Computed values

When TlYSe₂ (space group R3̄m) is calculated with HSE, the calculated direct gap E_g^dir is 2.58 eV and the bandgap calculated with spin–orbit coupling (SOC) is 1.63 eV.
We ran HSE on alpha-gallium oxide hydroxide and found that its calculated direct gap E_g^dir is 5.43 eV. When GaO(OH) (Pnma) is measured, the band gap is 4.9 eV (nanostructure, UV-vis absorption).
We ran r2SCAN+U on chromium(III) vanadate (space group P2/c) and found that its calculated direct gap E_g^dir is 1.19 eV.
We ran HSE on CaGeO3 (space group I41/a) and found that its calculated direct gap E_g^dir is 4.69 eV, its bandgap calculated with spin–orbit coupling (SOC) is 4.62 eV, its theoretical density is 4.39 g/cm^3 and its E_compound − E_competing phases is 12 meV per atom. As measured, it has a density of 4.44 g/cm³ (garnet).
We ran r²SCAN on ZnBeTe2 (space group I-42d) and found that its calculated direct gap E_g^dir is 2.46 eV.
We ran HSE on Na₂MgNb₄O₈ (space group R3̄m) and found that its calculated direct gap E_g^dir is 2.50 eV, its theoretical density is 5.58 g/cm^3 and its E_compound − E_competing phases is 36 meV per atom.
We ran HSE on Cu₂ZrTe₂Se (space group C2/m) and found that its calculated direct gap E_g^dir is 0.90 eV.
We ran HSE on weberite calcium pyroantimonate and found that its calculated direct gap E_g^dir is 4.16 eV, its theoretical density is 5.19 g/cm^3 and its E_compound − E_competing phases is -70 meV per atom.